Relaxed structures from a DFT study of Pb on La's site in La2O3 (Ia-3)

They can include metastable forms and reference structures, such as a clean host or a free molecule. Learned potentials proposed many of the starting structures, and made any amorphous part.

A periodic cell (La31O48Pb, charge +1), relaxed in r2SCAN with forces of up to 0.13 eV/Å left:
80
Lattice="0 0 -11.3787 0 11.3787 0 11.3787 0 0" pbc="T T T"
La 5.687 0.005 -11.377
La 8.546 2.477 -11.361
La 2.843 3.172 -11.344
O 9.889 9.986 -10.395
O 4.137 1.474 -10.21
O 7.309 4.215 -10.222
O 1.584 7.2 -10.222
O 10.393 1.486 -9.991
O 1.168 4.144 -9.907
O 6.86 7.29 -9.933
O 4.469 9.795 -9.933
O 1.387 10.395 -9.896
O 7.2 1.159 -9.794
O 4.228 4.531 -9.79
O 9.929 6.903 -9.797
La 5.709 2.857 -8.865
La 0.019 8.55 -8.901
La 8.897 11.351 -8.554
La 3.168 0.038 -8.537
La 2.523 5.715 -8.526
La 8.21 5.706 -8.538
La 0.036 2.84 -8.209
La 5.677 8.54 -8.216
O 9.93 4.52 -7.293
O 4.222 6.869 -7.266
O 7.16 10.226 -7.301
O 1.47 1.168 -7.239
O 4.527 1.594 -7.153
O 6.867 4.111 -7.159
O 1.154 7.301 -7.165
O 10.219 9.794 -7.201
O 9.79 1.447 -6.909
O 1.592 4.229 -6.855
O 7.262 7.157 -6.865
O 4.087 9.928 -6.861
La 2.852 2.519 -5.672
La 8.543 3.167 -5.703
La 5.687 5.687 -5.695
La 11.375 5.692 -5.694
La 2.836 8.212 -5.675
La 8.524 8.857 -5.715
La 5.686 11.377 -5.69
La 11.377 11.377 -5.692
O 7.287 1.45 -4.525
O 4.11 4.221 -4.514
O 9.781 7.149 -4.527
O 1.585 9.931 -4.475
O 1.161 1.581 -4.181
O 10.225 4.081 -4.218
O 4.511 7.261 -4.226
O 6.852 9.784 -4.23
O 4.216 1.157 -4.079
O 7.154 4.514 -4.12
O 1.447 6.854 -4.093
O 9.906 10.206 -4.144
La 5.705 2.841 -3.165
La 11.344 8.534 -3.172
La 8.853 5.663 -2.856
La 2.48 0.022 -2.825
La 3.164 5.678 -2.837
La 8.209 11.341 -2.846
La 11.352 2.822 -2.486
La 5.659 8.525 -2.526
O 1.445 4.47 -1.588
O 7.149 6.856 -1.599
O 4.18 10.223 -1.583
O 9.983 0.986 -1.491
O 6.903 1.58 -1.453
O 4.519 4.092 -1.452
O 10.206 7.234 -1.48
O 0.985 9.89 -1.396
O 9.795 4.177 -1.16
O 4.082 7.159 -1.151
O 7.232 9.905 -1.172
O 1.484 1.392 -0.983
La -0.001 5.694 -0.006
La 5.702 5.684 -0.003
La 8.538 8.208 -0.041
La 2.824 8.897 -0.031
Pb 11.372 11.374 -0.008

A periodic cell (La31O48Pb, charge -1), relaxed in r2SCAN:
80
Lattice="0 0 -11.3787 0 11.3787 0 11.3787 0 0" pbc="T T T"
La 0.01 5.684 -11.377
La 8.545 8.202 -11.374
La 2.844 8.859 -11.368
Pb 0.015 11.356 -11.374
O 4.114 1.462 -10.215
O 7.278 4.224 -10.225
O 1.593 7.132 -10.219
O 9.719 9.852 -10.141
O 1.173 4.101 -9.911
O 6.855 7.261 -9.914
O 4.562 9.792 -9.911
O 7.143 1.149 -9.798
O 10.136 1.682 -9.845
O 4.246 4.533 -9.785
O 9.917 6.818 -9.798
O 1.529 10.137 -9.709
La 5.702 2.836 -8.869
La 11.376 8.541 -8.865
La 8.878 0.012 -8.548
La 2.521 5.684 -8.536
La 8.216 5.675 -8.539
La 3.182 11.37 -8.537
La 0.003 2.839 -8.206
La 5.708 8.536 -8.206
O 1.476 1.159 -7.275
O 9.923 4.53 -7.262
O 4.241 6.846 -7.276
O 7.16 10.22 -7.269
O 4.545 1.588 -7.147
O 6.86 4.098 -7.148
O 1.166 7.265 -7.15
O 10.231 9.792 -7.137
O 7.286 7.144 -6.851
O 9.807 1.465 -6.818
O 1.601 4.231 -6.841
O 4.121 9.91 -6.847
La 2.85 2.508 -5.691
La 8.548 3.169 -5.678
La 0.01 5.686 -5.686
La 5.699 5.686 -5.69
La 2.849 8.201 -5.697
La 8.547 8.864 -5.692
La 0.008 11.374 -5.688
La 5.697 11.376 -5.691
O 1.589 9.904 -4.557
O 7.272 1.461 -4.534
O 4.114 4.226 -4.531
O 9.796 7.142 -4.534
O 1.163 1.58 -4.247
O 10.232 4.109 -4.226
O 4.541 7.272 -4.23
O 6.85 9.782 -4.237
O 4.236 1.154 -4.113
O 7.158 4.526 -4.102
O 1.475 6.843 -4.111
O 9.92 10.209 -4.105
La 5.689 2.836 -3.172
La 0.015 8.533 -3.173
La 8.216 0.003 -2.845
La 3.184 5.693 -2.841
La 8.877 5.684 -2.839
La 2.522 11.367 -2.836
La 0.021 2.828 -2.51
La 5.699 8.535 -2.512
O 9.857 1.248 -1.689
O 1.48 4.559 -1.577
O 7.155 6.84 -1.592
O 4.25 10.217 -1.584
O 6.826 1.573 -1.471
O 4.543 4.11 -1.464
O 10.224 7.271 -1.467
O 1.246 9.704 -1.52
O 1.701 1.532 -1.258
O 9.806 4.242 -1.153
O 4.12 7.148 -1.158
O 7.284 9.907 -1.164
La 8.559 2.505 -0.014
La 2.852 3.169 -0.006
La 5.7 5.685 0
La 5.698 11.375 -0.002

A periodic cell (La31O48Pb, charge -3), relaxed in r2SCAN with forces of up to 0.16 eV/Å left:
80
Lattice="0 0 -11.3787 0 11.3787 0 11.3787 0 0" pbc="T T T"
La 8.537 8.217 -11.367
La 2.862 8.811 -11.356
La 2.784 3.108 -11.331
Pb 0.431 0.421 -10.959
O 4.197 1.483 -10.25
O 7.264 4.209 -10.249
O 1.589 7.114 -10.233
O 1.142 4.19 -9.897
O 6.82 7.229 -9.927
O 9.424 9.682 -9.855
O 4.591 9.804 -9.908
O 7.123 1.147 -9.8
O 9.98 1.784 -9.823
O 4.224 4.519 -9.781
O 9.902 6.754 -9.819
O 1.566 9.975 -9.604
La 5.703 2.826 -8.887
La 11.303 8.527 -8.869
La 3.119 0.05 -8.604
La 8.21 5.649 -8.556
La 2.505 5.696 -8.552
La 8.82 0.028 -8.527
La 0.058 2.777 -8.274
La 5.706 8.546 -8.218
O 9.908 4.528 -7.277
O 4.243 6.845 -7.291
O 1.491 1.13 -7.191
O 4.529 1.6 -7.165
O 1.141 7.256 -7.172
O 7.133 10.231 -7.249
O 6.854 4.088 -7.15
O 10.236 9.78 -7.083
O 1.61 4.216 -6.86
O 7.28 7.134 -6.861
O 4.109 9.898 -6.853
O 9.814 1.473 -6.799
La 2.839 2.494 -5.687
La 8.554 3.163 -5.682
La 5.692 5.681 -5.697
La 11.371 5.68 -5.73
La 2.833 8.198 -5.731
La 8.536 8.854 -5.693
La 5.658 11.362 -5.702
La 11.368 11.373 -5.678
O 7.242 1.452 -4.571
O 9.772 7.13 -4.56
O 1.57 9.89 -4.626
O 4.096 4.232 -4.534
O 1.158 1.58 -4.266
O 10.238 4.133 -4.256
O 6.83 9.764 -4.252
O 4.53 7.272 -4.246
O 4.219 1.133 -4.123
O 7.145 4.522 -4.109
O 1.462 6.81 -4.149
O 9.895 10.197 -4.102
La 5.662 2.824 -3.183
La 0.02 8.527 -3.164
La 8.225 0.011 -2.851
La 2.522 11.291 -2.857
La 3.172 5.699 -2.834
La 8.865 5.691 -2.849
La 0.032 2.854 -2.57
La 5.7 8.531 -2.524
O 9.69 1.523 -1.962
O 1.53 9.418 -1.699
O 1.481 4.577 -1.577
O 7.138 6.822 -1.614
O 4.306 10.228 -1.6
O 6.764 1.561 -1.489
O 4.535 4.1 -1.484
O 10.207 7.28 -1.492
O 1.783 1.551 -1.405
O 9.787 4.298 -1.151
O 4.141 7.125 -1.151
O 7.29 9.888 -1.181
La 8.534 2.513 -0.085
La 5.686 5.65 -0.021
La 0.006 5.702 -0.021
La 5.712 11.361 -0.005

A periodic cell (La31O48Pb, charge -2, atomic moments summing to 0.4 μB), relaxed in r2SCAN with forces of up to 0.11 eV/Å left:
80
Lattice="0 0 -11.3787 0 11.3787 0 11.3787 0 0" pbc="T T T"
La 2.808 3.123 -11.37
La 8.549 8.229 -11.366
La 2.856 8.824 -11.369
Pb 0.251 0.241 -11.14
O 4.146 1.466 -10.24
O 7.259 4.223 -10.237
O 1.589 7.107 -10.23
O 9.61 9.792 -9.993
O 1.15 4.14 -9.915
O 6.837 7.254 -9.925
O 4.574 9.801 -9.915
O 7.117 1.151 -9.801
O 10.018 1.724 -9.843
O 4.219 4.519 -9.792
O 9.904 6.79 -9.811
O 1.547 10.009 -9.656
La 5.689 2.832 -8.884
La 11.335 8.52 -8.858
La 3.132 0.01 -8.583
La 8.206 5.663 -8.554
La 8.831 0.011 -8.534
La 2.508 5.682 -8.548
La 0.021 2.797 -8.26
La 5.7 8.541 -8.216
O 9.919 4.52 -7.287
O 4.238 6.844 -7.29
O 7.138 10.217 -7.26
O 1.473 1.138 -7.242
O 4.527 1.588 -7.171
O 6.854 4.089 -7.155
O 1.151 7.247 -7.157
O 10.221 9.777 -7.102
O 1.598 4.21 -6.862
O 7.283 7.137 -6.858
O 4.101 9.907 -6.86
O 9.807 1.466 -6.817
La 2.841 2.496 -5.7
La 8.549 3.166 -5.691
La 0 5.674 -5.71
La 5.691 5.679 -5.699
La 2.834 8.193 -5.718
La 8.535 8.858 -5.683
La 5.676 11.37 -5.706
La 11.374 11.369 -5.69
O 7.265 1.455 -4.556
O 9.79 7.141 -4.551
O 1.579 9.893 -4.592
O 4.096 4.228 -4.536
O 1.159 1.577 -4.273
O 10.224 4.118 -4.249
O 4.532 7.273 -4.244
O 6.839 9.783 -4.241
O 4.231 1.142 -4.132
O 7.145 4.522 -4.107
O 1.464 6.826 -4.126
O 9.912 10.205 -4.098
La 5.67 2.824 -3.188
La 0.024 8.54 -3.151
La 8.867 5.699 -2.854
La 2.531 11.324 -2.861
La 8.237 0.016 -2.839
La 3.173 5.692 -2.839
La 0.02 2.847 -2.556
La 5.707 8.527 -2.522
O 9.802 1.387 -1.78
O 1.475 4.563 -1.581
O 7.148 6.829 -1.597
O 1.396 9.6 -1.588
O 4.287 10.213 -1.602
O 6.797 1.571 -1.489
O 4.529 4.095 -1.474
O 10.212 7.282 -1.477
O 1.734 1.537 -1.371
O 9.784 4.278 -1.167
O 4.128 7.131 -1.164
O 7.291 9.905 -1.175
La 8.527 2.52 -0.056
La 0.001 5.691 -0.015
La 5.683 5.668 -0.01
La 5.698 11.371 -0.011

A periodic cell (La31O48Pb, atomic moments summing to 0.9 μB), relaxed in r2SCAN:
80
Lattice="0 0 -11.3787 0 11.3787 0 11.3787 0 0" pbc="T T T"
La 8.553 2.493 -11.376
La 2.855 3.169 -11.359
O 4.134 1.465 -10.211
O 7.293 4.221 -10.223
O 1.595 7.163 -10.221
O 9.788 9.91 -10.249
O 10.253 1.598 -9.912
O 1.177 4.121 -9.91
O 6.86 7.272 -9.922
O 4.527 9.794 -9.919
O 7.175 1.153 -9.796
O 4.245 4.532 -9.785
O 9.927 6.857 -9.799
O 1.474 10.247 -9.783
La 5.71 2.845 -8.863
La 0.014 8.542 -8.885
La 3.182 0.016 -8.533
La 2.526 5.696 -8.53
La 8.218 5.689 -8.538
La 8.892 11.373 -8.545
La 0.029 2.843 -8.205
La 5.697 8.534 -8.209
O 1.479 1.164 -7.255
O 9.931 4.524 -7.275
O 4.237 6.852 -7.27
O 7.165 10.218 -7.284
O 6.865 4.106 -7.152
O 1.167 7.281 -7.156
O 10.231 9.792 -7.168
O 4.545 1.59 -7.145
O 9.809 1.457 -6.859
O 7.278 7.148 -6.856
O 4.113 9.917 -6.851
O 1.605 4.23 -6.843
La 2.858 2.511 -5.678
La 8.547 3.166 -5.691
La 0.01 5.686 -5.69
La 5.698 5.685 -5.689
La 2.851 8.205 -5.686
La 8.541 8.859 -5.702
La 0.01 11.375 -5.69
La 5.699 11.374 -5.69
O 7.285 1.453 -4.527
O 4.119 4.222 -4.523
O 9.794 7.141 -4.533
O 1.588 9.913 -4.52
O 1.166 1.58 -4.213
O 10.232 4.093 -4.223
O 4.534 7.266 -4.226
O 6.854 9.779 -4.235
O 4.234 1.152 -4.095
O 7.162 4.52 -4.109
O 1.467 6.847 -4.103
O 9.919 10.206 -4.125
La 5.702 2.838 -3.17
La 11.369 8.529 -3.173
La 2.504 0.001 -2.835
La 3.18 5.683 -2.841
La 8.873 5.673 -2.846
La 8.216 11.355 -2.847
La 0.006 2.831 -2.497
La 5.686 8.528 -2.517
O 9.919 1.131 -1.601
O 1.471 4.518 -1.578
O 7.154 6.841 -1.596
O 4.22 10.217 -1.584
O 6.867 1.573 -1.462
O 4.538 4.1 -1.456
O 10.22 7.251 -1.47
O 1.137 9.78 -1.466
O 9.805 4.209 -1.156
O 4.105 7.152 -1.157
O 7.264 9.905 -1.169
O 1.607 1.464 -1.134
La 0.009 5.686 0
La 5.7 5.687 -0.001
La 8.542 8.201 -0.021
La 2.842 8.88 -0.005
Pb 0.001 11.373 0.001
La 5.699 11.374 -0.001

A periodic cell (La31O48Pb, charge +1), relaxed in r2SCAN with forces of up to 0.11 eV/Å left:
80
Lattice="0 0 -11.3787 0 11.3787 0 11.3787 0 0" pbc="T T T"
La 0.034 0.049 -11.359
La 2.819 3.176 -11.375
La 8.542 8.223 -11.37
La 2.869 8.89 -11.362
O 7.266 4.234 -10.214
O 1.587 7.191 -10.208
O 9.85 9.936 -10.212
O 3.932 1.388 -10.103
O 10.21 1.6 -9.914
O 1.149 4.124 -9.923
O 6.826 7.305 -9.915
O 7.137 1.171 -9.802
O 4.219 4.511 -9.796
O 9.919 6.88 -9.774
O 4.506 9.89 -9.849
O 1.59 10.347 -9.674
La 5.682 2.846 -8.864
La 0.025 8.551 -8.846
La 8.866 -0.001 -8.538
La 2.514 5.692 -8.537
La 8.211 5.691 -8.537
Pb 3.202 11.377 -8.535
La 0.024 2.831 -8.226
La 5.684 8.533 -8.211
O 1.591 1.036 -7.401
O 9.917 4.5 -7.297
O 4.221 6.867 -7.277
O 7.137 10.208 -7.273
O 4.504 1.49 -7.223
O 6.825 4.073 -7.159
O 10.208 9.78 -7.158
O 1.146 7.256 -7.15
O 3.934 9.988 -6.969
O 9.85 1.442 -6.862
O 1.589 4.19 -6.867
O 7.264 7.144 -6.859
La 2.865 2.49 -5.71
La 8.54 3.157 -5.703
La 5.682 5.69 -5.688
La 11.371 5.67 -5.691
La 2.817 8.201 -5.7
La 8.533 8.847 -5.689
La 0.036 11.328 -5.714
La 5.694 11.363 -5.695
O 7.262 1.439 -4.557
O 4.095 4.211 -4.543
O 9.799 7.149 -4.522
O 1.592 9.9 -4.496
O 1.172 1.576 -4.286
O 10.202 4.096 -4.237
O 4.516 7.288 -4.235
O 6.843 9.793 -4.229
O 4.231 1.151 -4.131
O 7.148 4.517 -4.116
O 1.458 6.849 -4.115
O 9.93 10.221 -4.123
La 5.685 2.846 -3.182
La 11.377 8.531 -3.154
La 2.522 0 -2.843
La 8.214 -0.001 -2.846
La 3.17 5.69 -2.849
La 8.848 5.689 -2.846
La 0.001 2.85 -2.539
La 5.686 8.533 -2.511
O 9.932 1.157 -1.575
O 1.459 4.533 -1.578
O 7.148 6.862 -1.576
O 4.233 10.227 -1.562
O 6.844 1.586 -1.466
O 4.515 4.094 -1.461
O 10.203 7.283 -1.456
O 1.172 9.798 -1.406
O 1.589 1.48 -1.193
O 9.8 4.228 -1.172
O 4.094 7.166 -1.151
O 7.262 9.939 -1.137
La 5.694 0.018 -0.001
La 8.534 2.529 -0.006
La 5.683 5.688 -0.005
La 11.368 5.708 -0.003

A periodic cell (La31O48Pb, charge -1), relaxed in r2SCAN:
80
Lattice="0 0 -11.3787 0 11.3787 0 11.3787 0 0" pbc="T T T"
La 5.681 5.698 -11.374
La 2.845 8.873 -11.367
La 0.002 11.372 -11.377
La 5.68 11.37 -11.366
O 4.184 1.537 -10.344
O 7.272 4.227 -10.229
O 1.585 7.136 -10.227
O 9.769 9.912 -10.225
O 4.608 9.699 -9.983
O 10.217 1.584 -9.92
O 1.149 4.108 -9.919
O 6.86 7.258 -9.914
O 1.396 10.153 -9.869
O 7.162 1.154 -9.793
O 4.219 4.545 -9.794
O 9.916 6.843 -9.805
La 5.677 2.83 -8.877
La 0 8.534 -8.87
La 8.861 -0.001 -8.537
La 2.509 5.689 -8.536
La 8.198 5.69 -8.538
Pb 3.191 11.377 -8.537
La 11.377 2.844 -8.202
La 5.677 8.55 -8.196
O 9.915 4.538 -7.268
O 4.218 6.835 -7.277
O 7.161 10.224 -7.281
O 1.395 1.224 -7.204
O 6.862 4.124 -7.158
O 1.149 7.272 -7.153
O 10.217 9.794 -7.153
O 4.61 1.681 -7.088
O 9.768 1.466 -6.848
O 1.585 4.242 -6.847
O 7.272 7.153 -6.845
O 4.181 9.843 -6.733
La 0.001 0.007 -5.695
La 5.679 0.009 -5.707
La 2.843 2.504 -5.706
La 8.525 3.176 -5.694
La -0.001 5.69 -5.691
La 5.679 5.684 -5.698
La 2.847 8.206 -5.691
La 8.529 8.869 -5.691
O 7.278 1.473 -4.519
O 4.102 4.229 -4.526
O 9.785 7.15 -4.531
O 1.575 9.915 -4.532
O 1.151 1.582 -4.206
O 10.212 4.106 -4.226
O 4.53 7.265 -4.225
O 6.855 9.792 -4.227
O 4.223 1.159 -4.093
O 7.146 4.533 -4.105
O 1.453 6.846 -4.098
O 9.909 10.214 -4.102
La 5.683 2.84 -3.173
La 11.376 8.539 -3.178
La 2.509 0.001 -2.848
La 8.198 0 -2.848
La 3.174 5.69 -2.848
La 8.859 5.689 -2.845
La 11.376 2.841 -2.514
La 5.682 8.539 -2.519
O 9.909 1.165 -1.592
O 1.455 4.534 -1.595
O 7.145 6.845 -1.588
O 4.221 10.219 -1.601
O 6.857 1.585 -1.468
O 4.53 4.116 -1.468
O 10.212 7.273 -1.467
O 1.153 9.797 -1.486
O 1.575 1.464 -1.16
O 9.785 4.229 -1.162
O 4.102 7.149 -1.168
O 7.28 9.905 -1.178
La 8.529 2.511 -0.002
La 2.847 3.174 -0.002
La 11.377 5.687 -0.003
La 8.524 8.202 0

A periodic cell (La31O48Pb, atomic moments summing to 0.9 μB), relaxed in r2SCAN:
80
Lattice="0 0 -11.3787 0 11.3787 0 11.3787 0 0" pbc="T T T"
La 0.013 0.024 -11.371
La 5.68 5.696 -11.376
La 8.533 8.213 -11.376
La 2.857 8.878 -11.369
La 5.686 11.377 -11.371
O 4.076 1.468 -10.235
O 7.268 4.231 -10.226
O 1.584 7.164 -10.219
O 9.809 9.923 -10.218
O 10.213 1.593 -9.918
O 1.148 4.116 -9.921
O 6.848 7.277 -9.914
O 4.568 9.765 -9.936
O 7.148 1.161 -9.797
O 4.219 4.529 -9.796
O 9.917 6.86 -9.792
O 1.483 10.254 -9.773
La 5.684 2.841 -8.866
La 0.011 8.541 -8.856
Pb 3.199 -0.001 -8.537
La 8.864 0.001 -8.536
La 2.51 5.69 -8.537
La 8.203 5.688 -8.538
La 0.009 2.838 -8.216
La 5.682 8.538 -8.205
O 1.483 1.127 -7.301
O 9.917 4.521 -7.281
O 4.219 6.85 -7.276
O 7.15 10.216 -7.277
O 6.848 4.105 -7.158
O 1.148 7.263 -7.151
O 10.212 9.785 -7.156
O 4.569 1.615 -7.136
O 9.81 1.455 -6.852
O 1.585 4.214 -6.855
O 7.27 7.149 -6.851
O 4.077 9.911 -6.837
La 5.689 0.003 -5.704
La 2.856 2.5 -5.702
La 8.533 3.166 -5.699
La 5.681 5.687 -5.694
La 11.376 5.681 -5.69
La 2.83 8.202 -5.693
La 8.529 8.862 -5.689
La 0.014 11.354 -5.703
O 7.271 1.46 -4.532
O 4.101 4.223 -4.534
O 9.791 7.149 -4.529
O 1.58 9.908 -4.515
O 1.158 1.58 -4.248
O 10.208 4.102 -4.231
O 4.523 7.274 -4.23
O 6.845 9.794 -4.229
O 4.226 1.154 -4.11
O 7.147 4.526 -4.11
O 1.456 6.846 -4.104
O 9.918 10.216 -4.11
La 5.682 2.842 -3.177
La 11.375 8.533 -3.169
La 2.513 0.002 -2.848
La 8.204 -0.001 -2.847
La 3.172 5.688 -2.847
La 8.855 5.69 -2.846
La 11.375 2.847 -2.524
La 5.684 8.536 -2.516
O 9.917 1.162 -1.585
O 1.455 4.535 -1.589
O 7.147 6.852 -1.583
O 4.225 10.223 -1.586
O 6.847 1.584 -1.465
O 4.525 4.107 -1.463
O 10.21 7.276 -1.462
O 1.16 9.798 -1.447
O 1.579 1.472 -1.179
O 9.789 4.229 -1.165
O 4.099 7.157 -1.161
O 7.27 9.919 -1.161
La 8.53 2.517 -0.003
La 2.83 3.178 -0.002
La 11.373 5.696 -0.002

A periodic cell (La31O48Pb, charge -2, atomic moments summing to 0.4 μB), relaxed in r2SCAN with forces of up to 0.12 eV/Å left:
80
Lattice="0 0 -11.3787 0 11.3787 0 11.3787 0 0" pbc="T T T"
La 2.8 3.116 -11.354
La 0 5.692 -11.364
La 5.686 5.673 -11.367
La 5.694 11.368 -11.368
La 8.559 8.23 -11.349
La 2.859 8.831 -11.345
Pb 0.165 0.162 -11.16
O 4.14 1.467 -10.221
O 7.257 4.228 -10.21
O 1.592 7.103 -10.21
O 9.664 9.829 -10.004
O 1.142 4.129 -9.891
O 6.846 7.264 -9.901
O 4.575 9.803 -9.889
O 7.107 1.141 -9.774
O 9.999 1.715 -9.818
O 4.223 4.52 -9.77
O 9.899 6.805 -9.785
O 1.55 9.997 -9.634
La 5.688 2.828 -8.859
La 11.345 8.514 -8.829
La 3.125 0.009 -8.565
La 8.831 0.012 -8.515
La 2.506 5.677 -8.531
La 8.208 5.665 -8.528
La 0.009 2.789 -8.242
La 5.691 8.535 -8.189
O 9.92 4.521 -7.264
O 4.233 6.837 -7.263
O 1.467 1.136 -7.226
O 7.135 10.205 -7.239
O 4.521 1.589 -7.146
O 6.851 4.09 -7.131
O 1.157 7.242 -7.13
O 10.214 9.775 -7.085
O 9.798 1.46 -6.8
O 1.592 4.206 -6.845
O 7.282 7.134 -6.834
O 4.097 9.909 -6.837
La 2.831 2.493 -5.678
La 8.547 3.167 -5.672
La 0 5.673 -5.683
La 5.691 5.682 -5.673
La 2.836 8.195 -5.691
La 8.532 8.857 -5.661
La 5.678 11.368 -5.685
La 11.373 11.37 -5.67
O 1.571 9.891 -4.57
O 7.266 1.457 -4.529
O 4.094 4.225 -4.517
O 9.792 7.142 -4.521
O 1.149 1.576 -4.254
O 10.221 4.116 -4.227
O 4.535 7.277 -4.219
O 6.842 9.788 -4.213
O 4.234 1.146 -4.112
O 7.145 4.523 -4.083
O 1.463 6.832 -4.098
O 9.91 10.209 -4.08
La 5.67 2.83 -3.159
La 0.018 8.547 -3.13
La 8.238 0.014 -2.812
La 3.175 5.694 -2.818
La 8.868 5.694 -2.828
La 2.531 11.33 -2.842
La 0.025 2.846 -2.527
La 5.705 8.533 -2.494
O 9.808 1.381 -1.742
O 1.47 4.574 -1.558
O 7.156 6.84 -1.572
O 1.386 9.613 -1.555
O 4.283 10.212 -1.579
O 6.8 1.571 -1.465
O 10.216 7.28 -1.455
O 1.749 1.552 -1.371
O 4.527 4.098 -1.449
O 9.784 4.276 -1.139
O 4.128 7.133 -1.144
O 7.294 9.906 -1.147
La 8.523 2.524 -0.031

A periodic cell (La31O48Pb, charge -2, atomic moments summing to 0.4 μB), relaxed in r2SCAN:
80
Lattice="0 0 -11.3787 0 11.3787 0 11.3787 0 0" pbc="T T T"
La 8.572 8.244 -11.368
La 2.864 8.831 -11.35
O 4.114 1.46 -10.224
O 7.26 4.235 -10.218
O 1.601 7.093 -10.22
O 9.649 9.819 -9.99
O 1.165 4.102 -9.914
O 6.853 7.269 -9.914
O 4.582 9.8 -9.903
O 7.105 1.155 -9.789
O 9.999 1.735 -9.821
O 4.234 4.525 -9.792
O 9.915 6.803 -9.803
O 1.567 9.987 -9.639
La 5.682 2.832 -8.87
La 11.359 8.519 -8.833
La 3.14 11.364 -8.562
La 8.842 0.026 -8.522
La 2.52 5.669 -8.542
La 8.215 5.676 -8.546
La 11.377 2.813 -8.248
La 5.709 8.541 -8.205
O 1.472 1.151 -7.275
O 9.924 4.532 -7.272
O 4.244 6.843 -7.281
O 7.147 10.216 -7.25
O 4.538 1.584 -7.156
O 6.857 4.093 -7.146
O 1.17 7.246 -7.14
O 10.229 9.787 -7.097
O 1.598 4.22 -6.851
O 9.812 1.472 -6.805
O 7.291 7.141 -6.846
O 4.114 9.91 -6.843
La 2.846 2.504 -5.707
La 8.555 3.171 -5.679
La 0.01 5.686 -5.69
La 5.698 5.684 -5.691
La 2.844 8.2 -5.698
La 8.552 8.866 -5.675
La 0.01 11.375 -5.69
La 5.698 11.374 -5.688
O 1.586 9.9 -4.575
O 7.283 1.461 -4.536
O 4.105 4.229 -4.533
O 9.799 7.151 -4.53
O 1.168 1.587 -4.283
O 10.228 4.127 -4.239
O 4.542 7.277 -4.234
O 6.86 9.786 -4.224
O 4.248 1.157 -4.129
O 7.154 4.531 -4.099
O 1.473 6.84 -4.106
O 9.924 10.221 -4.107
La 5.69 2.831 -3.175
La 0.02 8.559 -3.132
La 2.554 11.346 -2.857
La 8.259 0.007 -2.816
La 3.184 5.696 -2.835
La 8.88 5.702 -2.835
La 0.039 2.854 -2.545
La 5.714 8.539 -2.509
O 9.831 1.386 -1.739
O 1.484 4.57 -1.575
O 7.164 6.847 -1.589
O 1.397 9.637 -1.559
O 4.291 10.217 -1.59
O 6.813 1.571 -1.475
O 4.544 4.103 -1.466
O 10.234 7.271 -1.465
O 1.748 1.555 -1.39
O 9.797 4.279 -1.157
O 4.137 7.136 -1.16
O 7.283 9.91 -1.155
La 8.53 2.541 -0.031
La 2.826 3.127 -0.011
La 0.01 5.687 0
La 5.7 5.685 -0.001
Pb 0.006 11.375 0
La 5.699 11.373 0
